Crystal & Space group & Functional & Remark & Result & experimental value \\
\hline
CoNiCu & No. 129 & MACE-MPA-0 (machine-learned potential) & - & elastic constant C44 119.1 GPa; Poisson's ratio (Hill average) 0.294; longitudinal speed of sound in a polycrystal 5.872 km/s; transverse speed of sound in a polycrystal 3.169 km/s; elastic Debye temperature 469.7 K & - \\
Co3Ni5 & No. 123 & EAM (force field) & - & elastic constant C44 115.7 GPa; Poisson's ratio (Hill average) 0.313; longitudinal speed of sound in a polycrystal 5.641 km/s; transverse speed of sound in a polycrystal 2.944 km/s; elastic Debye temperature 441.1 K & - \\
Cd7S6Te & No. 166 & PET-MAD-S 1.6 (machine-learned potential) & - & elastic constant C44 33.13 GPa; Poisson's ratio (Hill average) 0.319; longitudinal speed of sound in a polycrystal 4.352 km/s; transverse speed of sound in a polycrystal 2.244 km/s; elastic Debye temperature 270.3 K & - \\
Sr4CaCu & No. 123 & HSEsol & - & elastic constant C44 7.08 GPa; Poisson's ratio (Hill average) 0.332; longitudinal speed of sound in a polycrystal 2.799 km/s; transverse speed of sound in a polycrystal 1.403 km/s; elastic Debye temperature 134.3 K & - \\
CdZn3Se4 & I-42m & Stillinger-Weber (force field) & - & elastic constant C44 32.43 GPa; Poisson's ratio (Hill average) 0.300; longitudinal speed of sound in a polycrystal 4.364 km/s; transverse speed of sound in a polycrystal 2.333 km/s; elastic Debye temperature 269.3 K & - \\
MoFeGa & I4mm & PET-OMat-S (machine-learned potential) & - & elastic constant C44 117.0 GPa; Poisson's ratio (Hill average) 0.286; longitudinal speed of sound in a polycrystal 5.758 km/s; transverse speed of sound in a polycrystal 3.150 km/s; elastic Debye temperature 440.1 K & - \\
AgCo2AlTe4 & I-42m & MACE-MPA-0 (machine-learned potential) & not the ground state; doubtful: the cell is unstable against strain in DFT & elastic constant C44 24.10 GPa; Poisson's ratio (Hill average) 0.321 & - \\
NbIr2Al3 & P4/mmm & PET-OMat-S (machine-learned potential) & - & elastic constant C44 118.1 GPa; Poisson's ratio (Hill average) 0.274; longitudinal speed of sound in a polycrystal 5.542 km/s; transverse speed of sound in a polycrystal 3.091 km/s; elastic Debye temperature 417.5 K & - \\
LaLuSbBi & No. 160 & MACE-MPA-0 (machine-learned potential) & - & elastic constant C44 42.48 GPa; Poisson's ratio (Hill average) 0.261; longitudinal speed of sound in a polycrystal 3.344 km/s; transverse speed of sound in a polycrystal 1.901 km/s; elastic Debye temperature 197.2 K & - \\
Pb3Cd3S2Se4 & No. 164 & PBEsol & - & elastic constant C44 37.27 GPa; Poisson's ratio (Hill average) 0.304; longitudinal speed of sound in a polycrystal 3.685 km/s; transverse speed of sound in a polycrystal 1.953 km/s; elastic Debye temperature 224.7 K & - \\
Ti3MnFe2 & No. 123 & PET-OMat-S (machine-learned potential) & - & elastic constant C44 62.95 GPa; Poisson's ratio (Hill average) 0.301; longitudinal speed of sound in a polycrystal 6.603 km/s; transverse speed of sound in a polycrystal 3.524 km/s; elastic Debye temperature 498.6 K & - \\
Pb4SnSe2Te3 & No. 166 & PET-OMat-S (machine-learned potential) & - & elastic constant C44 32.44 GPa; Poisson's ratio (Hill average) 0.292; longitudinal speed of sound in a polycrystal 2.954 km/s; transverse speed of sound in a polycrystal 1.601 km/s; elastic Debye temperature 166.3 K & - \\
COS & No. 160 & MACE-MPA-0+D3(BJ) (machine-learned potential) & - & elastic constant C44 1.92 GPa; Poisson's ratio (Hill average) 0.336 & - \\
Ti3Si4C7 & No. 160 & SevenNet-0 (machine-learned potential) & - & elastic constant C44 24.45 GPa; Poisson's ratio (Hill average) 0.380; longitudinal speed of sound in a polycrystal 8.743 km/s; transverse speed of sound in a polycrystal 3.851 km/s; elastic Debye temperature 572.9 K & - \\
Na3CrI6 & P-31c & PBEsol & - & elastic constant C44 5.72 GPa; largest spin moment on one atom 2.947 μB; Poisson's ratio (Hill average) 0.347; longitudinal speed of sound in a polycrystal 2.210 km/s; transverse speed of sound in a polycrystal 1.069 km/s; elastic Debye temperature 108.9 K & - \\
ZnBe4S2Se3 & No. 119 & SevenNet-l3i5 (machine-learned potential) & - & elastic constant C44 53.67 GPa; Poisson's ratio (Hill average) 0.278; longitudinal speed of sound in a polycrystal 5.888 km/s; transverse speed of sound in a polycrystal 3.266 km/s; elastic Debye temperature 418.4 K & - \\
K2Cu & P6/mmm & LDA & - & elastic constant C44 2.18 GPa & - \\
TiGeSe & P4/nmm & PBEsol & - & elastic constant C44 80.16 GPa; Poisson's ratio (Hill average) 0.217; longitudinal speed of sound in a polycrystal 5.858 km/s; transverse speed of sound in a polycrystal 3.522 km/s; elastic Debye temperature 454.9 K & - \\
fcc Pd & - & r²SCAN & - & elastic constant C44 63.75 GPa; Poisson's ratio (Hill average) 0.395; longitudinal speed of sound in a polycrystal 4.540 km/s; transverse speed of sound in a polycrystal 1.894 km/s; elastic Debye temperature 258.8 K & C44 72 GPa (single crystal), Poisson's ratio 0.39 (fcc, 298 K, annealed), longitudinal speed of sound 4372 m/s (polycrystal, 293 K), transverse speed of sound 2.005 km/s (cubic, 0 K), Debye temperature 271 K (compiled low-temperature limit) \\
TaRu4Al3 & No. 123 & PET-OMAD-S (machine-learned potential) & - & elastic constant C44 113.4 GPa; Poisson's ratio (Hill average) 0.287; longitudinal speed of sound in a polycrystal 5.980 km/s; transverse speed of sound in a polycrystal 3.271 km/s; elastic Debye temperature 453.6 K & - \\
MgPd4Au4 & No. 139 & PET-OMat-S (machine-learned potential) & - & elastic constant C44 55.10 GPa; Poisson's ratio (Hill average) 0.361; longitudinal speed of sound in a polycrystal 3.740 km/s; transverse speed of sound in a polycrystal 1.742 km/s; elastic Debye temperature 229.2 K & - \\
Ba2PBr & No. 166 & SevenNet-l3i5 (machine-learned potential) & - & elastic constant C44 15.27 GPa; Poisson's ratio (Hill average) 0.253; longitudinal speed of sound in a polycrystal 3.199 km/s; transverse speed of sound in a polycrystal 1.840 km/s; elastic Debye temperature 181.1 K & - \\
Ti5Au & No. 123 & PET-OMat-S (machine-learned potential) & - & elastic constant C44 67.99 GPa; Poisson's ratio (Hill average) 0.303; longitudinal speed of sound in a polycrystal 4.891 km/s; transverse speed of sound in a polycrystal 2.598 km/s; elastic Debye temperature 334.7 K & - \\
Cd2GeS4 & No. 121 & MACE-MPA-0 (machine-learned potential) & - & elastic constant C44 19.14 GPa; Poisson's ratio (Hill average) 0.322; longitudinal speed of sound in a polycrystal 3.454 km/s; transverse speed of sound in a polycrystal 1.770 km/s; elastic Debye temperature 199.0 K & - \\